Simulation summary

monoclinic AlMnB in #12 (+3.6% biaxial strain in the (001) plane) was studied in PBEsol, where its mean density of states in a window of roughly ±0.2 eV centred on EF equals 0.301 states/eV per atom, its strain energy equals 27.56 meV atom⁻¹ and its average of the two in-plane principal stresses (tension taken as positive) equals 11.19 GPa.

Experimentally, unstrained Y2O3 (Ia-3) has a volume of 14.81 Å³/atom (diffraction). hexagonal yttrium sesquioxide in #164 (-1.2% uniaxial strain along [1-100]) was studied in r2SCAN, where its cell volume per atom equals 14 A^3/atom.

Sr2SnO4 in P42/ncm (-0.5% uniaxial strain along [001]) was studied in PBEsol, where its cell volume per atom equals 15 A^3/atom.

trigonal Co₂Cu₂In₃Sb₃ in #156 was studied in PBEsol, where its mean density of states in a window of roughly ±0.2 eV centred on EF equals 0.485 states/eV per atom, its G_Hill equals 36.16 GPa, its isotropic Young's modulus in the Voigt–Reuss–Hill (VRH) scheme equals 96.01 GPa, its C11 equals 138.2 GPa, its C12 equals 82.61 GPa and its C13 equals 67.35 GPa.

Sc4GeTe3 in Pm-3m was studied in PBEsol, where its bulk elastic modulus equals 75 GPa.

Within r2SCAN, orthorhombic GaCuMg₆ in #38 is found to have a cell volume per atom of 19 A^3/atom.

Experiment gives AlH3 (R-3c) at ambient pressure an optical gap of 3.72 eV (powder, UV-vis diffuse reflectance absorption edge). AlH3 in R-3c (at 20 GPa) was studied in r2SCAN, where its theoretical bandgap equals 3.7 eV.

When MnO2 (P42/mnm) is measured, the formation enthalpy is -520.03 kJ/mol (pyrolusite, β). β-manganese(IV) oxide in #136 was studied in LDA (remark: doubtful: it includes the strain energy of another functional's geometry), where its ΔEf equals -2.0 eV atom⁻¹.

Within PBE+U, orthorhombic CrLi₄NaO₄ in #59 is found to have a net spin moment of 0.3 μB/atom.

Within rev-vdW-DF2, monoclinic SnGeSSe in #11 (-1% biaxial strain in the (001) plane) is found to have a cell volume per atom of 24 A^3/atom.

tetragonal TlCuTe₂ in #115 was studied in PBEsol, where its cell volume per atom equals 31 A^3/atom.

rhombohedral ZnSrC₂O₆ in #148 was studied in MACE-MPA-0 (machine-learned potential), where its G_Hill equals 28.56 GPa, its isotropic Young's modulus in the Voigt–Reuss–Hill (VRH) scheme equals 76.86 GPa, its C11 equals 155.4 GPa, its C12 equals 75.86 GPa, its C13 equals 54.83 GPa and its C33 equals 95.91 GPa.

Within evGW@r2SCAN, monoclinic CuNCO in #11 is found to have a theoretical minimum direct band gap of 5.539 eV.

NiAs-type zirconium monotelluride was studied in OFR2, where its theoretical bandgap equals 0.0 eV.

Within r2SCAN50, Bi2TeO6 in Cmce (-2% biaxial strain in the (100) plane) is found to have a theoretical bandgap of 5.8 eV.

Within HSE06, Ca3GeSe4 in P4/mmm (on the lattice of Ca3SnSe4) is found to have a theoretical minimum direct band gap of 1.514 eV.

tetragonal Pb₄CdS₅ in #139 (-1% uniaxial strain along [100]) was studied in evGW@r2SCAN, where its theoretical bandgap equals 1.2 eV.

monoclinic Au₂Ni in #12 (at 4 GPa) was studied in PBEsol, where its net spin moment equals 0.1 μB/atom.

trigonal SnHf₂S₂Se₄ in #156 (at 2 GPa) was studied in LDA (remark: doubtful: the gap is so narrow that the bands may be inverted), where its harmonic mean of the directional hole effective masses equals 0.247 m_e.

Within PBEsol, MgSc3C in Cmmm is found to have a cell volume per atom of 19 A^3/atom.

When GaAs0.5Sb0.5 (alloy, F-43m) is measured, the band gap is 0.81 eV. orthorhombic ordered GaAs₀.₅Sb₀.₅ in #43 (I-42d order) was studied in HSE06, where its theoretical bandgap equals 1.0 eV.

Within rev-vdW-DF2, trigonal In₆TeSe₂S₃ in #156 (-3% uniaxial strain along [11-20]) is found to have a cell volume per atom of 29 A^3/atom.

MgTaIr2 in Fm-3m was studied in r2SCAN+SOC, where its theoretical bandgap equals 0.0 eV.

HfZrPdS6 in P1 (-1% biaxial strain in the (010) plane) was studied in WC (remark: doubtful), where its harmonic mean of the directional hole effective masses equals 1.032 m_e.